Q: What does r2SCAN give for the (10-10) surface of La3ZnCrS7 (space group P63)?
A: The surface formation energy is 0.76 J/m2.

Q: What does HSE06 give for Y3CoO6 (space group R-3)?
A: The calculated energy band gap is 4.51 eV.

Q: What does r2SCAN give for rock-salt thorium mononitride (space group Fm-3m, no. 225)?
A: The average volume per atom is 17.3 A^3/atom.
When it is measured, the volume is 17.01 Å³/atom (diffraction).

Q: What does r2SCAN+rVV10 give for orthorhombic MgHg<sub>2</sub>Se<sub>2</sub>S (space group Cmc2<sub>1</sub>, no. 36)?
A: The formation energy is -0.65 eV atom⁻¹.

Q: What does Boltzmann equation in r2SCAN+rVV10 give for monoclinic Mg<sub>2</sub>Sn<sub>2</sub>As<sub>3</sub>P (space group C2, no. 5)?
A: The proportion of κ<sub>L</sub> due to wave-like phonon tunnelling at 300 K (Boltzmann equation, r2SCAN) is 0.54 %, the κ<sub>ph</sub> anisotropy ratio (max/min, 300 K, r2SCAN-BTE) is 1.18, the lattice thermal conductivity along the least conductive direction at 300 K (BTE, r2SCAN) is 11.23 W/(m K), the mean relative phonon linewidth at 300 K (BTE, r2SCAN) is 0.88 % and the isotropically averaged lattice contribution to the thermal conductivity at 300 K (vdW-corrected r2SCAN) is 12.0 W/(m K).

Task: estimate the HSE06 result for hexagonal antiperovskite Ba3SbN (space group P63/mmc).
Answer: calculated energy band gap 1.43 eV

Q: What does r2SCAN+rVV10 give for orthorhombic ZrSnTe<sub>4</sub> (zirconium tin telluride) (space group Cmc2<sub>1</sub>, no. 36)?
A: The B<sub>0</sub> is 26 GPa.

Q: What does r2SCAN+rVV10 give for the (0001) surface plane of hexagonal InTe (indium monotelluride) (space group P6<sub>3</sub>/mmc, no. 194)?
A: The VBM depth below vacuum is 5.33 eV.

Task: estimate the PBEsol result for trigonal LaMg<sub>2</sub>Bi<sub>2</sub> intermetallic (space group P-3m1, no. 164).
Answer: total magnetic moment per atom 0.00 μ_B/atom

Task: estimate the r2SCAN+rVV10 result for the (112) surface plane of chalcopyrite ZnGeSb<sub>2</sub> (remark: may be polar).
Answer: surface formation energy 0.72 J/m2

Q: What does Boltzmann equation in r2SCAN give for calcio-olivine (dicalcium silicate)?
A: The proportion of κ<sub>L</sub> due to wave-like phonon tunnelling at 300 K (Boltzmann equation, r2SCAN) is 5.75 %, the κ<sub>ph</sub> anisotropy ratio (max/min, 300 K, r2SCAN-BTE) is 1.70, the lattice thermal conductivity along the least conductive direction at 300 K (BTE, r2SCAN) is 5.24 W/(m K), the mean relative phonon linewidth at 300 K (BTE, r2SCAN) is 1.45 % and the average κ<sub>L</sub> at 300 K (BTE, r2SCAN) is 7.42 W/(m K).

Q: What does r2SCAN+rVV10 give for monoclinic Sr<sub>3</sub>Ga<sub>2</sub>As<sub>4</sub> (strontium gallium arsenide) (space group C2/c, no. 15)?
A: The calculated energy band gap is 1.07 eV.

Task: estimate the G0W0 from r2SCAN result for monoclinic Ag<sub>2</sub>SO<sub>3</sub> (silver sulfite) (space group P2<sub>1</sub>/c, no. 14).
Answer: onset energy of fast electron-initiated impact ionization (G0W0) 6.76 eV, calculated G0W0 band gap used for the impact ionization rates 3.79 eV, onset energy of fast impact ionization for holes (G0W0) 7.3 eV and G0W0 quasiparticle lifetime of electrons 15 eV above the conduction band minimum 0.98 fs
In experiments on Ag2SO3 (P21/c), the optical gap is 3.31 eV (powder, UV-vis diffuse reflectance).

Q: What does r2SCAN give for orthorhombic Sc<sub>2</sub>SeO<sub>6</sub> (space group P2<sub>1</sub>2<sub>1</sub>2<sub>1</sub>, no. 19)?
A: The lattice thermal conductivity along the a axis at 300 K from the Boltzmann transport equation with r2SCAN is 5.44 W/(m K), the b-axis κ<sub>l</sub> at T = 300 K obtained by solving the BTE with the r²SCAN functional is 4.14 W/(m K), the c-axis phonon thermal conductivity κ<sub>ph</sub> at T = 300 K (Boltzmann transport equation, r²SCAN meta-GGA) is 4.19 W/(m K), the thermal-conductivity-weighted median phonon mean free path at 300 K from r2SCAN BTE calculations is 26.6 nm, the isotopically pure average lattice thermal conductivity at 300 K (r2SCAN, BTE) is 4.63 W/(m K) and the four-phonon contribution to the total scattering rate of heat-carrying phonons at 300 K (BTE, r2SCAN) is 3.1 %.

Task: estimate the r2SCAN result for Nb<sub>2</sub>CAs MAX phase.
Answer: volumetric mass density 7.88 g cm⁻³, E<sub>hull</sub> (compound itself excluded from the hull) -6 meV/atom, cohesive energy per atom 6.59 eV atom⁻¹ and density of states at the Fermi level 0.33 per eV per atom
Measurements on it find a density of 8.05 g/cm³.

Q: What does a fit to the RPA's screening (on r2SCAN's bands) give for monoclinic YSbSe<sub>3</sub> (space group P2<sub>1</sub>/m, no. 11)?
A: The inverse screening radius is 1.20 Å⁻¹.

Task: estimate the r2SCAN+rVV10 result for triclinic Li<sub>2</sub>Cr<sub>2</sub>(PO<sub>4</sub>)<sub>3</sub> (space group P-1, no. 2) (remark: the magnetic order is undecided).
Answer: total magnetic moment per atom 0.26 μ_B/atom

Task: estimate the r2SCAN result for Ce2CoSi2 (space group C2/m).
Answer: shear modulus 43 GPa and Young modulus 106 GPa

Q: What does r2SCAN+rVV10 give for chalcopyrite zinc silicon arsenide?
A: The lattice thermal conductivity along the a axis at 300 K from the Boltzmann transport equation with r2SCAN is 23.52 W/(m K), the b-axis κ<sub>l</sub> at T = 300 K obtained by solving the BTE with the r²SCAN functional is 23.52 W/(m K), the c-axis phonon thermal conductivity κ<sub>ph</sub> at T = 300 K (Boltzmann transport equation, r²SCAN meta-GGA) is 21.30 W/(m K), the thermal-conductivity-weighted median phonon mean free path at 300 K from r2SCAN BTE calculations is 267.3 nm, the isotopically pure average lattice thermal conductivity at 300 K (r2SCAN, BTE) is 23.72 W/(m K) and the four-phonon contribution to the total scattering rate of heat-carrying phonons at 300 K (BTE, r2SCAN) is 10.2 %.
In experiments on it, the thermal conductivity is 0.14 W/(cm K), or 14 W/(m K) (300 K).

Q: What does r2SCAN give for tetragonal Nb<sub>3</sub>Al<sub>2</sub> intermetallic (space group P4/mbm, no. 127)?
A: The λ × mean-squared phonon energy from r2SCAN (SOC correction included, if any) is 115 meV² and the r2SCAN logarithmically averaged phonon energy ħω_log, with the spin-orbit coupling correction if any is 19.7 meV.

Task: estimate the r2SCAN result for tetragonal RbLaTa<sub>2</sub>O<sub>7</sub> (rubidium lanthanum tantalate) (space group P4/mmm, no. 123).
Answer: B<sub>0</sub> 87 GPa

Q: What does Boltzmann equation in r2SCAN+U give for Cu2FeO2(BO3) (space group P21/c) (remark: without scattering by spins)?
A: The lattice thermal conductivity anisotropy κ<sub>max</sub>/κ<sub>min</sub> at 300 K (r2SCAN+U, BTE) is 2.13, the lowest directional κ<sub>L</sub> at 300 K (r2SCAN+U, phonon BTE) is 4.38 W/(m K), the κ<sub>l</sub>,avg (300 K, phonon BTE, r2SCAN+U) is 6.07 W/(m K) and the average κ<sub>lat</sub> (r2SCAN+U, 300 K, grain size 50 nm) is 4.1 W/(m K).

Task: estimate the r2SCAN result for tetragonal Mo<sub>4</sub>N<sub>3</sub> (molybdenum nitride) (space group I4/mmm, no. 139).
Answer: formation energy -0.23 eV atom⁻¹

Task: estimate the perturbation theory (r2SCAN) result for tetragonal ZnBeSe<sub>2</sub> (zinc beryllium selenide) (space group I-42d, no. 122).
Answer: electronic contribution to the dielectric constant as entered in AMSET 6.0